DFT (r2SCAN) run on ordered Hf0.5Zr0.5SnSe4, nanosheet finished: computed electronic band gap = 0.00 eV
DFT-PBEsol run on AlCu in R-3m finished: computed electronic band gap = 0.00 eV [experiment: AlCu (C2/m): band gap 0 eV (metallic, no gap)]
DFT (r2SCAN) run on CoPd in P-3m1 finished: computed electronic band gap = 0.00 eV [experiment: Pd0.5Co0.5 (alloy): band gap 0 eV (metallic, no gap)]
PW91 run on AlInPAs in Pm finished: computed electronic band gap = 0.97 eV
HSE06@PBE run on Ba2LaTaO6 (010) surface in C2/m, 6.1 Å thick layer finished: computed electronic band gap = 3.65 eV
WC run on ordered AlP0.4As0.6 (100) surface in I-4m2, 5.9 Å thick layer finished: computed electronic band gap = 0.20 eV
DFT-PBEsol run on YAl3P3N in Cm finished: computed electronic band gap = 1.08 eV
HSE06@PBE run on SrMgSe2 (110) surface in P4/mmm, 8.9 Å thick layer finished: computed electronic band gap = 1.80 eV
DFT-PBEsol run on BaGa2As2 in P21/c, (010) surface, 19.7 Å film finished: computed electronic band gap = 0.86 eV
HSE06@PBE run on Al2B3N5 (100) surface in C2, 6.3 Å thick layer finished: computed electronic band gap = 4.70 eV
vdW-DF-C09 run on YNbO4 (100) surface in P2_1, 5.1 Å thick layer finished: computed electronic band gap = 2.68 eV [experiment: bulk YNbO4 (C2/c): optical gap 4.3 eV (luminescence excitation spectrum)]
HSE06@PBE run on B3N2P (100) surface in Imm2, 8.3 Å thick layer finished: computed electronic band gap = 2.72 eV
PBE0@PBE run on ordered Hf0.75Zr0.25S2, nanosheet finished: computed electronic band gap = 2.88 eV
SCAN run on beta-BeO finished: computed electronic band gap = 8.01 eV [experiment: BeO (P63mc): band gap 10.6 eV]
PBEsol+D3 run on Mg2BrCl3 in C2/m finished: computed electronic band gap = 5.03 eV
HSE06@PBE run on SnO in Pmn2_1, nanosheet, number of layers: 2 finished: computed electronic band gap = 2.87 eV [experiment: SnO (P4/nmm): optical gap 4.2 eV (nanostructure, 1 layer, electron energy-loss onset)]
HSEsol run on ordered GeS0.5Se0.5 (010) surface in Cm, 5.8 Å thick layer finished: computed electronic band gap = 0.91 eV [experiment: bulk GeS0.5Se0.5 (alloy, Pnma): band gap 1.28 eV (optical absorption)]
DFT-PBEsol run on InGaS3 (11-20) surface in R3c, 12.7 Å thick layer finished: computed electronic band gap = 1.42 eV [experiment: bulk InGaS3 (P61): band gap 2.73 eV (imaging spectroscopic ellipsometry)]
HSE03 run on AlScGaN3 (110) surface in I4mm, 8.6 Å thick layer finished: computed electronic band gap = 2.47 eV
DFT (LDA) run on HfZrCl8 in P2 finished: computed electronic band gap = 3.48 eV
PBE+D3(BJ)+SOC run on wurtzite AlAs (10-10) surface, 14.0 Å thick layer finished: computed electronic band gap = 1.43 eV [experiment: bulk AlAs (F-43m): band gap 2.16 eV (298 K)]
HSE06@PBE run on SnSi3C4 in P3m1 finished: computed electronic band gap = 1.95 eV
GW (G₀W₀@PBE) run on α-LiMgP finished: computed electronic band gap = 2.27 eV [experiment: optical gap 2.43 eV (taken as a direct gap, at an unstated temperature)]
hybrid DFT (HSE06) run on Al2CS (11-20) surface in R3m, 5.2 Å thick layer (remark: doubtful: the step to a band edge, which was taken from another method's bands, may not hold here) finished: computed electronic band gap = 0.72 eV
DFT-PBE run on CaZrSi2, (010) film, about 8 Å thick (on the ordered crystal's own axes) finished: computed electronic band gap = 0.00 eV
HSE06@PBE run on Zn3SSe2 in Cmc21, (100) surface, 17.6 Å film finished: computed electronic band gap = 3.02 eV
DFT-PBEsol run on CaI2 in Pnnm finished: computed electronic band gap = 3.33 eV [experiment: CaI2 (P-3m1): band gap 6.0 eV]
PBE0@PBE run on BiSbSeTe2 in R3m, nanosheet, number of layers: 2 finished: computed electronic band gap = 1.11 eV
optB88-vdW run on ferroelectric LiNbO3 in R3c finished: computed electronic band gap = 3.47 eV [experiment: band gap 4.2 eV (trigonal, single crystal)]
optB88-vdW run on rock-salt HfN finished: computed electronic band gap = 0.00 eV [experiment: band gap 0 eV (a metal, no gap)]
revPBE run on Mn3Ir (10-10) surface in P6_3/mmc, 13.3 Å thick layer (remark: doubtful) finished: computed electronic band gap = 0.00 eV [experiment: bulk Mn3Ir (L12 (AuCu3 type), Pm-3m): band gap 0 eV (metallic, no gap)]
DFT-PBE run on KRbSn2O3 in R-3m finished: computed electronic band gap = 1.27 eV